Crystal & Space group & System & Functional & Remark & Result & experimental value \\
\hline
TiSi4C5 & Imm2 & - & GFN1-xTB (tight binding) & - & calculated widest gap near the Fermi level 0.923 eV; calculated gap between filled and empty levels 0.923 eV & - \\
Ti6Si2CN2 & C2 & - & GGA-PBEsol & - & volume 12.8 Å³ per atom & - \\
CsSrSb & P4/nmm & - & PBEsol+D3(BJ) & - & mean electron effective mass 0.21 electron masses & - \\
Ti5Ru6Sb & Immm & - & r2SCAN+SOC & doubtful: it includes the strain energy of another functional's geometry & formation energy -0.75 eV per atom & - \\
CaMgCu (1 0 0) surface & P4/nmm & film 12.7 angstroms in thickness & r²SCAN & - & surface energy 0.80 J/m² & - \\
Ti6CuTe2 & P-62m & - & r²SCAN & - & lattice constant a 7.110 Å; lattice constant c 3.621 Å; density 6.348 g/cm³; mean distance to the nearest neighbour 2.659 Å; mean distance from Te to its 9 nearest neighbours 2.813 Å & - \\
ScTa2Ga4 & I4/mmm & - & r²SCAN & - & volume 17.1 Å³ per atom & - \\
Sr2SnI6 & R-3m & In substituting for Sn, 1 in 4 & HSE06+D3(BJ) & - & calculated widest gap near the Fermi level 0.803 eV; calculated gap between filled and empty levels 0.377 eV; largest spin moment on one atom 0.372 μB & - \\
Cu2VSe4 & P-42m & - & MS0 & - & density of states within about 0.4 eV of the Fermi level 0.636 states/eV per atom & - \\
sodium peroxide (0 1 0) surface & Immm & film 9.7 angstroms in thickness & r²SCAN & - & electron affinity 1.93 eV & - \\
ZrCoNiZn (1 1 0) surface & F-43m & film 6.3 angstroms in thickness & GGA-PBEsol & - & surface energy 1.92 J/m² & - \\
NaHgBiF6 & P3 & neutral H interstitial, 27-atom host supercell & GGA-PBEsol & - & largest shift of a host atom 0.524 Å & - \\
ruthenium dinitride (1 0 0) surface & Pnnm & film 4.1 angstroms in thickness & HSE & - & calculated band gap 0.00 eV & - \\
Cd5SeTe4 & Imm2 & - & HISS & - & calculated smallest direct gap 1.689 eV; hole mass (harmonic mean over directions) 0.274 m_e & Cd5SeTe4 (alloy, F-43m): band gap = 1.43 eV (photoluminescence) \\
ZrTiTe3 (0 1 0) surface & P2_1/m & film 7.6 angstroms in thickness & r2SCAN+D3(BJ)-ATM & - & surface energy 0.81 J/m² & - \\
NbW (1 1 0) surface & P4/nmm & film 11.2 angstroms in thickness & MS1 & - & work function 3.81 eV & - \\
MoCu4 (1 1 0) surface & I4/mmm & film 7.2 angstroms in thickness & HISS & doubtful: it includes the strain energy of another functional's geometry & surface energy 1.87 J/m² & - \\
ordered Hg0.2Zn0.8S0.2Te0.5Se0.3 & C2 & - & HSE & doubtful: it includes the strain energy of another functional's geometry & energy of mixing from HgZn4SSe4 and HgZn4STe4 in the I-4m2 structure 12.50 meV/atom & - \\
KPbF2Br & Cmcm & - & HSE & - & volume 23.4 Å³ per atom & - \\
Ba3LaTa2O9 & P-3m1 & Sb replacing Ta, 1/6 substitution & r²SCAN & doubtful & substitution energy 3.07 eV & - \\
A15 Ti3Ir & Pm-3n & Mo substituting for Ir, 1 in 8 & GGA-PBEsol & - & substitution energy 2.57 eV & - \\
Ba2IrO4 (1 0 0) surface & I4/mmm & film 10.0 angstroms in thickness & SCAN+rVV10 & - & density of states within about 0.2 eV of the Fermi level 0.526 states/eV per atom & - \\
GeSi4C2 & Cm & Al replacing Si (site 5 of 8), 1/24 substitution & GGA-PBEsol & - & substitution energy 0.56 eV & - \\
Ti5Si2Bi & Fmmm & As replacing Si, 1/8 substitution & r²SCAN & - & lattice constant a 9.398 Å; lattice constant b 9.429 Å; lattice constant c 12.22 Å; mean distance from the doped site to its 9 nearest neighbours 2.611 Å; change in volume per atom 0.096 % & - \\